DFT results

Task: estimate the SCAN result for RbNa5S6 (space group Amm2) (+3% biaxial strain in the (010) plane, other dimensions held).
Answer: computed band gap 1.24 eV

Task: estimate the WC result for RhPtCu6 (space group P-6m2) ((10-10) plane strained biaxially by +2%).
Answer: density of states within about 0.2 eV of the Fermi level 0.586 states/eV per atom

Q: What does DFT (PBEsol) give for Fe3Co2Ni (space group P2/m) ((100) plane strained biaxially by +2%)?
A: The density of states within about 0.4 eV of the Fermi level is 0.888 states/eV per atom, the spin polarisation near the Fermi level is -62.89 % and the largest spin moment on one atom is 2.825 μB.

Q: What does PBE+U give for RbMn4VO7 (space group Cmc2_1)?
A: The volume is 13.3 Å³ per atom.

Q: What does PET-OMat-S (machine-learned potential) give for Sn6C5Ge (space group Cm) (remark: without LO-TO splitting)?
A: The highest zone-center phonon frequency is 585 cm⁻¹.

Task: estimate the DFT (PBE) result for CuFeP (space group P-62m) (4 GPa).
Answer: volume 11.7 Å³ per atom

Task: estimate the BLYP result for ZrTiCo2P2 (space group P-4m2) (remark: without LO-TO splitting).
Answer: highest zone-center phonon frequency 348 cm⁻¹

Task: estimate the r2SCAN meta-GGA result for monoclinic silver carbonate (uniaxial strain ε = -1.6% along [010]).
Answer: lattice constant a 3.178 Å, lattice constant b 9.504 Å, lattice constant c 4.961 Å, density 6.124 g/cm³, mean distance to the nearest neighbour 1.597 Å and shortest distance from O to its first shell of neighbours 1.286 Å
When Ag2CO3 (P21/m) is measured, a = 4.852, b = 9.553, c = 3.255 Å (diffraction structure refinement, on the paper's own axes). When unstrained Ag2CO3 (monoclinic, P21/m) is measured, the density is 6.077 g/cm³ (293 K).

Task: estimate the MACE-MPA-0 (machine-learned potential) result for ordered Ta0.75Nb0.25Ru (space group Pmmm) (1.5 GPa).
Answer: volume 16.1 Å³ per atom

Q: What does HSE06@PBE give for HfZrGe2O8 (space group I-4)?
A: The computed band gap is 6.09 eV.

Q: What does MACE-MPA-0 (machine-learned potential) give for TiSi4C5 (space group R3m)?
A: The formation energy is -0.20 eV per atom.

Task: estimate the r2SCAN meta-GGA result for Sc2InAl3Cd3O12 (space group Cm) (cell parameters taken from Sc2InAl3Mg3O12) (remark: doubtful).
Answer: hole mass (harmonic mean over directions) 2.789 m_e

Task: estimate the rVV10 result for MoReSe4 (space group P-6m2).
Answer: formation energy -0.30 eV per atom

Q: What does DFT-LDA give for ordered Si0.5Ge0.5 (space group R-3m)?
A: The volume is 21.2 Å³ per atom.

Task: estimate the SevenNet-0 (machine-learned potential) result for LaYAl2O6 (space group I-42m) (uniaxial strain ε = +1.2% along [110]).
Answer: volume 10.8 Å³ per atom

Task: estimate the PBE+D3 result for pyrochlore cadmium pyroantimonate (uniaxial strain ε = +1% along [001]).
Answer: computed smallest direct gap 0.501 eV

Task: estimate the DFT (PBE) result for LaMgSi (space group I4_1md).
Answer: density of states within about 0.2 eV of the Fermi level 0.728 states/eV per atom

Q: What does r2SCAN meta-GGA give for NbMoS3 (space group P21/m)?
A: The density of states within about 0.2 eV of the Fermi level is 0.325 states/eV per atom.

Task: estimate the DFT-LDA result for SnBiSbS4 (space group I-4m2) (remark: without LO-TO splitting).
Answer: highest zone-center phonon frequency 227 cm⁻¹

Q: What does DFT (PBE) give for a sheet of MgMnCl4?
A: The formation energy is -1.51 eV per atom.

Q: What does DFT (PBE) give for pyrochlore Lu2Ti2O7 (space group Fd-3m)?
A: The volume is 11.7 Å³ per atom.

Task: estimate the DFT (PBE) result for MnS (manganese(II) sulfide) (space group R-3m).
Answer: volume 16.9 Å³ per atom
When MnS (F-43m) is measured, the volume is 21.95 Å³/atom (diffraction).

Task: estimate the DFT (PBEsol) result for CoAl3 (space group P4/mmm).
Answer: density of states within about 0.2 eV of the Fermi level 0.454 states/eV per atom and mean Fermi velocity 5.740 10⁵ m/s

Task: estimate the PET-MAD-S 1.6 (machine-learned potential) result for HfZrSi2O8 (space group I-4m2) (uniaxial strain ε = -1.2% along [100]).
Answer: energy relative to the unstrained cell 1.870 meV/atom and uniaxial stress, positive in tension -4.681 GPa

Task: estimate the PBE+D3(BJ) result for CdZnP2S6 (space group C2) ((001) plane strained biaxially by +1%).
Answer: longest distance from Zn to its first shell of neighbours 2.579 Å and strain normal to the (001) plane -0.395 %

Task: estimate the EAM (force field) result for Al3FeCo2Ni2 (space group I4mm) (uniaxial strain ε = +0.8% along [100]).
Answer: volume 12.7 Å³ per atom

Q: What does DFT (PBE) give for TiMoN2 (space group P3m1)?
A: The density of states within about 0.2 eV of the Fermi level is 0.440 states/eV per atom and the mean Fermi velocity is 2.387 10⁵ m/s.

Task: estimate the DFT (PBEsol) result for Zr2AsN2 (space group I4/mmm) (2 GPa).
Answer: density of states within about 0.2 eV of the Fermi level 0.325 states/eV per atom

Q: What does DFT (PBE) give for RuCoZnSi (space group F-43m) (6 GPa)?
A: The mean Fermi velocity is 3.241 10⁵ m/s, the spin polarisation near the Fermi level is -54.79 % and the largest spin moment on one atom is 1.113 μB.

Q: What does optB88-vdW give for InGa5NSb5 (space group Pmm2)?
A: The computed band gap is 0.00 eV.

Q: What does PET-OMat-S (machine-learned potential) give for TiHf2NbO8 (space group Cmm2)?
A: The bulk modulus is 209 GPa.

Q: What does PBE+D3(BJ) give for ordered WSe1.25Te0.75 (space group Cm) (+2.4% (100) biaxial strain, out-of-plane dimension fixed)?
A: The mean distance to the nearest neighbour is 2.597 Å, the shortest distance from W to its first shell of neighbours is 2.548 Å and the longest distance from W to its first shell of neighbours is 2.740 Å.